AgF4 in Cmc21 by DFT (PBE) → density 3.46 g/cm³, energy above competing phases 43 meV/atom, cohesive energy 2.21 eV/atom, states at Fermi level 0.14 per eV per atom
Si5As2P2H8 in C2 by HSE06 hybrid DFT → calculated least direct gap 1.94 eV
NiGdBC in P4/nmm by r2SCAN meta-GGA → largest atomic moment 6.92 μB, magnetisation 1.67 T, size of the spin polarisation at Fermi level 30 %, lead of parallel spins over the best other order 0.0 meV per magnetic atom
Cs3YF6 in P-1 by r2SCAN meta-GGA → volume 24 Å³/atom; vs expt.: Cs3YF6 (I4/mmm): volume = 23.21 Å³/atom (diffraction)
SrAl2Si2 in P-3m1 by r2SCAN meta-GGA → density 2.90 g/cm³, energy above competing phases -78 meV/atom, cohesive energy 4.02 eV/atom, states at Fermi level 0.08 per eV per atom
LuTa2WB8 in P6/mmm by r2SCAN meta-GGA → shear modulus 211 GPa, Young's modulus 506 GPa
EuRh2H4 in I41/a by r2SCAN meta-GGA → density 8.39 g/cm³, cohesive energy 3.62 eV/atom, states at Fermi level 0.31 per eV per atom
Ga2SrSe4 in Cccm by DFT (PBE) → formation energy -1.1 eV/atom
orthorhombic CaKCl3 by r2SCAN meta-GGA → net magnetic moment 0.0 μB/atom
FeCrO2(OH)2 in Pm by r2SCAN+U → shear modulus 102 GPa, Young's modulus 252 GPa
SnZnRuLi in F-43m by r2SCAN meta-GGA → volume 15 Å³/atom
CuSi2P3 in Imm2 by r2SCAN meta-GGA → net magnetic moment 0.0 μB/atom